Simulation summary

In experiments on GeTe (amorphous) at ambient pressure, the optical gap is 0.5 eV (300 K, photon energy where absorption coefficient is 100 cm-1, optical absorption). At the DFT-HSE06 level, cubic GeTe in Fm-3m (at 4 GPa) (remark: doubtful: the result may have an error that comes from the set-up or the analysis) shows a calculated bandgap energy of 0.29 eV.
Experiment gives unstrained As2Te3 (C2/m) a band gap of 1.0 eV (298 K). At the HSE06+D3 level, alpha-As2Te3 in C2/m (-1.6% biaxial strain in the (100) plane) shows a calculated bandgap energy of 0.74 eV.
Experiment gives unstrained Ca3V2O8 (R3c) a band gap of 3.55 eV (powder, UV-vis diffuse reflectance). At the DD-r2SCANH level, monoclinic Ca₃V₂O₈ in C2/m (uniaxial [010] strain of -2.25%) shows a calculated bandgap energy of 6.08 eV.
At the DFT-PBEsol level, cubic SrHfSn₂O₆ in F-43m shows a calculated bandgap energy of 2.83 eV.